First-principles data

strontium calcium cobalt oxide SrCaCo2O5 [Pmmm], -2.4% isotropic strain within the (001) plane by DFT-PBEsol → average volume per atom 11.2 Å^3/atom
ordered ZnS0.5Se0.5 [P3m1], under an applied pressure of 1 GPa by DFT (LDA) → average volume per atom 19.8 Å^3/atom
zinc telluride ZnTe [P6_3mc], -1% isotropic strain within the (0001) plane by GLLB-SC → computed bandgap energy 2.12 eV [experimental value: unstrained ZnTe (F-43m): band gap = 2.28 eV (298 K)]
AlB5P6 [Cm], uniaxially strained by +1.6% along [100] by PBE+D3(BJ) → electron effective mass m* 0.34 m₀
B2 AuZn [Pm-3m] by PW91 → near-Fermi-level density of states (DOS, window half-width ≈ 0.2 eV) 0.230 states/eV per atom, ⟨v_F⟩ 14.95 10⁵ m/s
lead titanium selenide PbTiSe3, 2D sheet by DFT-PBE → near-Fermi-level density of states (DOS, window half-width ≈ 0.2 eV) 0.378 states/eV per atom
barium zirconium lead oxide Ba2ZrPbO6 [Fm-3m] by DFT-PBEsol → polycrystalline shear modulus in the Voigt-Reuss-Hill approximation 78.78 GPa, E_Hill 199.4 GPa, single-crystal elastic constant C11 264.4 GPa, single-crystal elastic constant C12 80.38 GPa, single-crystal elastic constant C44 71.01 GPa
ordered W0.2Mo0.8 [I4/m] by DFT-PBE → computed bandgap energy 0.00 eV
AuGaSSe [Cm], +1% isotropic strain within the (001) plane by r2SCAN+D3(BJ) → a 10.27 Å, unit-cell parameter b 4.386 Å, c-axis length 3.998 Å, ρ_calc 6.998 g/cm3, avg. NN distance r_NN 2.394 Å, shortest Ga–neighbor distance in the first coordination shell 2.337 Å
SnSi2O6 [C2/c], -1% isotropic strain within the (100) plane by rigid-ion Morse (force field) → ΔE vs. the undeformed cell 2.072 meV atom⁻¹, average in-plane stress (σ_xx + σ_yy)/2 (tensile > 0) -2.730 GPa
lithium vanadium niobium oxide Li2VNbO6 [R3] by revPBE → average volume per atom 10.7 Å^3/atom
natroxalate (NaCO2), ε = +1% along [010], all other strain components zero by GLLB-SC (remark: doubtful: the differences between the cells may be largely numerical noise or rounding) → electron effective mass m* 4.13 m₀
barium zirconium titanium oxide Ba3ZrTi2O9 [Pmm2], ε = +2% along [001], all other strain components zero by rigid-ion Morse (force field) (remark: doubtful) → ΔE vs. the undeformed cell 4.411 meV atom⁻¹, longitudinal stress in uniaxial tension (+) or compression (−) 5.052 GPa
Sc2GaAlO6 [Cm], +2.4% biaxial strain in the (100) plane by DFT-PBEsol → computed bandgap energy 3.65 eV
ordered Ga0.8In0.2As [R3m] by GFN1-xTB (tight binding) → bulk elastic modulus 58 GPa
ordered In0.5Ga0.5N [P3m1] by DFT-PBE → computed direct band gap 0.468 eV [experimental value: In0.5Ga0.5N (alloy, wurtzite, P63mc): band gap = 1.75 eV (film, 295 K, optical absorption)]